Crystal	Symmetry	Case	Functional	Remark	Result	lab value
vanadium ditelluride	-	sheet, on the lattice of MoTe2	GGA-PBEsol	doubtful	density of states within about 0.2 eV of the Fermi level 0.451 states/eV per atom; spin polarisation near the Fermi level -14.70 %	-
EuAl2Si2	P-3m1, trigonal	+1.5% uniaxial strain along [0001], other dimensions held	r²SCAN	-	net magnetic moment 1.38 μB per atom	unstrained EuAl2Si2 (P-3m1): saturation moment per atom 1.4 μB (single crystal, in a saturating field, 2 K, SQUID magnetisation)
tetragonal dimanganese antimonide	-	-1.6% biaxial strain in the (001) plane	GGA-PBE	-	net magnetic moment 0.00 μB per atom	unstrained Mn2Sb (P4/nmm): saturation moment per atom 0.553 μB (polycrystal, SQUID magnetometry)
Au5Ga	R32, rhombohedral	+2% biaxial strain in the (11-20) plane, other dimensions held	GGA-PBEsol	doubtful	energy relative to the unstrained cell 12.60 meV/atom	-
Mn5SbO12	C2/m, monoclinic	+3.6% biaxial strain in the (001) plane	PBE+D3(BJ)	-	largest spin moment on one atom 2.923 μB; mean in-plane stress, positive in tension 12.04 GPa	-
FeTaO4	F222	+1.6% uniaxial strain along [100]	mBJ	-	largest spin moment on one atom 4.066 μB	unstrained FeTaO4 (P42/mnm): ordered moment 2.96 μB (for Fe, 77 K)
Ru2GeSi	P21, monoclinic	-	HSE06@PBE	doubtful: the k-points may have missed a band edge, or a crossing of bands	calculated band gap 0.33 eV	RuSi0.5Ge0.5 (alloy, P213): band gap 0.2 eV (electrical transport)
chromium(II,III) fluoride	C2/c, monoclinic	-0.75% uniaxial strain along [010]	PET-OMat-S (machine-learned potential)	-	energy relative to the unstrained cell 0.322 meV/atom; uniaxial stress, positive in tension -0.993 GPa	-
BScN2	P-4m2, tetragonal	-	GGA-PBEsol	-	density 3.642 g/cm³; mean distance to the nearest neighbour 1.767 Å; lattice constant a 2.911 Å; lattice constant c 4.509 Å; mean distance from the B site to its 4 nearest neighbours 1.680 Å	-
YPt2	Fd-3m, cubic	-	r²SCAN	-	density of states within about 0.2 eV of the Fermi level 0.518 states/eV per atom; shear modulus (Hill average) 76.73 GPa; Young's modulus (Hill average) 200.5 GPa; elastic constant C11 250.4 GPa; elastic constant C12 133.9 GPa; elastic constant C44 92.31 GPa	-
AlSiGeTaO8	I-4m2, tetragonal	-	DFT-LDA	-	volume 9.9 Å³ per atom	-
TiMoRu2	P4/mmm, tetragonal	-	r²SCAN	-	formation energy -0.30 eV per atom	-
ReSnS4	-	sheet	BLYP	-	density of states within about 0.2 eV of the Fermi level 0.854 states/eV per atom	-
WNb3	P2/m	-	PET-OMat-S (machine-learned potential)	-	formation energy 0.00 eV per atom	-
Ag3Pd3Sn2	Pmm2, orthorhombic	-	GGA-PBE	-	density 10.33 g/cm³; mean distance to the nearest neighbour 2.892 Å; lattice constant a 4.697 Å; lattice constant b 5.934 Å; lattice constant c 5.078 Å; mean distance from the Pd site to its 12 nearest neighbours 2.923 Å	-
K5AgS3	P-62m	-	HSE06@PBE	-	calculated band gap 2.11 eV	-
PdCu7	Pmm2, orthorhombic	-	GGA-PBEsol	-	formation energy -0.02 eV per atom	-
CaTlBi	F-43m, cubic	-	PBE+D3	doubtful	density of states within about 0.2 eV of the Fermi level 0.458 states/eV per atom	-
CaZnCl4	-	sheet	PBE+D3(BJ)	-	calculated smallest direct gap 4.319 eV	-
CoMgCr4O8	F-43m, cubic	-	r²SCAN	not the ground state	formation energy -2.38 eV per atom	-
V2FeNiS2	Pm, monoclinic	-	GGA-PBEsol	-	density of states within about 0.2 eV of the Fermi level 0.883 states/eV per atom; spin polarisation near the Fermi level -3.07 %; largest spin moment on one atom 1.183 μB	-
YSc4InN6	C2/m, monoclinic	+0.8% biaxial strain in the (001) plane	SevenNet-0 (machine-learned potential)	-	energy relative to the unstrained cell 1.760 meV/atom; mean in-plane stress, positive in tension 2.851 GPa	-
Rb3GaP2	C2/c	-	GGA-PBE	-	hole mass (harmonic mean over directions) 1.849 m_e	-
cubic BTO	-	-	DFT-LDA	-	lattice constant a 3.952 Å; density 6.274 g/cm³; mean distance to the nearest neighbour 2.140 Å; shortest distance from Ba to its first shell of neighbours 2.794 Å; longest distance from Ba to its first shell of neighbours 2.794 Å	a = 4.012 Å (cubic perovskite, above 200 C), density 6.02 g/cm³ (cubic)
Heusler MnCo2Sb	Fm-3m, cubic	-	r²SCAN	-	bulk modulus 182 GPa	-
ScYAl2O6	Imm2, orthorhombic	-	AM05	-	hole mass (harmonic mean over directions) 1.157 m_e	-
Mo2SeTe3	P3m1, trigonal	-1% uniaxial strain along [11-20]	PET-MAD-S 1.6+D3(BJ) (machine-learned potential)	-	lowest optical phonon at the zone centre (negative if imaginary) 25.65 cm⁻¹	-
MgZn2O3	I-4m2	-0.5% biaxial strain in the (100) plane	GGA-PBE	-	energy relative to the unstrained cell 0.401 meV/atom; mean in-plane stress, positive in tension -1.060 GPa	-
PbSbAsO6	P-31c, trigonal	-	DFT-LDA	-	mean electron effective mass 0.36 electron masses	-
Cu3SbSe4	I-42m, tetragonal	+4.5% shear strain between [110] and [001]	MACE-MPA-0 (machine-learned potential)	-	energy relative to the unstrained cell 2.694 meV/atom; shear stress 0.810 GPa	-
L21 VFe2Al	-	-	TPSS	-	formation energy -0.46 eV per atom	-
Hg3PO4I	P213, cubic	-	GGA-PBEsol	-	density 8.807 g/cm³; mean distance to the nearest neighbour 1.953 Å; lattice constant a 8.533 Å; mean distance from the I site to its 3 nearest neighbours 2.925 Å	-